Computed values

| formula | space group | case | theory | remark | calculated minimum vertical band gap [eV] | expt. |
|---|---|---|---|---|---|---|
| elpasolite-type Rb2NaAlF6 | - | - | PBE0@PBE | - | 10.28 | - |
| Cu2InAlO4 | P-3m1 | on the lattice of Cu2InGaO4 | GW (G0W0 from PBEsol) | - | 2.205 | - |
| Ga2ScBN4 | P3m1 | - | optB88-vdW | - | 2.313 | - |
| 4H-SiC | P63mc | started as P63mc | optB86b-vdW | - | 3.379 | SiC (3C, F-43m): smallest direct gap 6.0 eV (298 K) |
| cubic perovskite PbZrO3 | - | - | HSEsol | - | 3.375 | - |
| gold sodium oxide (Au3Na5O4) | I4/mmm | - | PBE+D3(BJ) | - | 0.299 | - |
| lanthanum ytterbium aluminum oxide (LaYbAl2O6) | P-3m1 | on the lattice of YYbAl2O6 | HSE06 hybrid DFT | 4f levels left out | 5.953 | - |
| SnSi2GeO8 | C2 | - | HSE06 hybrid DFT | - | 5.297 | - |
| CdTeMoO6 | - | sheet, -3% uniaxial strain in its plane, at right angles to a shortest lattice vector | DFT-LDA | - | 3.040 | - |
| K2Sn2AsSb | P3m1 | +2% uniaxial strain along [1-100], other dimensions held | HSE06 hybrid DFT | doubtful: the step to a band edge, which was taken from another method's bands, may not hold here | 0.536 | - |
| perovskite KZnF3 | Pm-3m | -2.25% uniaxial strain along [001], other dimensions held | DFT (PBEsol) | - | 5.712 | - |
| Na2GeO3 | Cmc21 | at 20 GPa | GW (G0W0 from PBE) | - | 5.395 | - |
| lithium silver chloride (Li5AgCl6) | P-3m1 | -4.5% uniaxial strain along [1-100] | WC | - | 3.332 | - |
| alpha-Si3N4 | P31c | -1.5% biaxial strain in the (0001) plane | HSE06@PBE | - | 6.488 | unstrained Si3N4 (P31c): optical gap 5.6 eV (powder, diffuse reflectance edge) |
| PbCd5S2Se4 | Cm | -1.5% uniaxial strain along [010] | DFT (PBEsol) | - | 1.255 | - |
| Tl4O3 | - | sheet, -2% biaxial strain in its plane | DFT (PBEsol) | - | 1.295 | - |
| ScH3O3 | P63 | on the lattice of YH3O3 | LAK | - | 5.060 | - |
| AsI3 | P-31m | - | DFT (PBE) | - | 1.978 | - |
| SiAsCl | Ima2 | at 1 GPa | HSE06@PBE | - | 1.643 | - |
| zinc-blende AlP | F-43m | +2.4% biaxial strain in the (110) plane, other dimensions held | GW (G0W0 from PBE) | - | 3.441 | unstrained AlP (zincblende, F-43m): smallest direct gap 3.63 eV (4 K, optical) |
| AlGaB2N4 | Amm2 | - | PBE0@PBE | - | 5.201 | - |
| potassium tantalum niobium oxide (K2TaNbO6) | R3m | - | HSE06 hybrid DFT | - | 3.601 | - |
| wurtzite AlSb | P63mc | - | GW (G0W0 from PBE) | - | 1.680 | AlSb (zincblende, F-43m): smallest direct gap 2.3 eV (295 K, critical point E0, electroreflectance) |
| Pb3Cl5Br | Cmc21 | at 4.5 GPa | DFT (PBEsol) | - | 2.767 | - |
| magnesium zinc oxide (Mg3ZnO4) | R-3m | at 6 GPa | DFT (PBE) | - | 3.145 | - |
| zirconium titanium oxide (ZrTi3O8) | P1 | on the lattice of Hf3ZrO8 | HSEsol | - | 4.014 | - |
| PbBi2Nb2O9 | I4/mmm | at 16 GPa | PBE+D3(BJ) | - | 1.343 | - |
| strontium aluminum tantalum oxide (Sr2AlTaO6) | C2/m | -1.5% uniaxial strain along [010] | HSEsol | - | 5.078 | - |
| TiSiO4 | P2 | -0.8% uniaxial strain along [010] | HSE06 hybrid DFT | - | 5.804 | - |
| sodium gallium oxide (Na3GaO3) | C2/m | - | HSE06@PBE | - | 4.192 | - |
| Pb2ZrHfO6 | Pmm2 | +1% biaxial strain in the (001) plane | HSE06@PBE | - | 3.595 | - |
| TiPtS2Se2 | P2/m | - | B3LYP | - | 1.220 | - |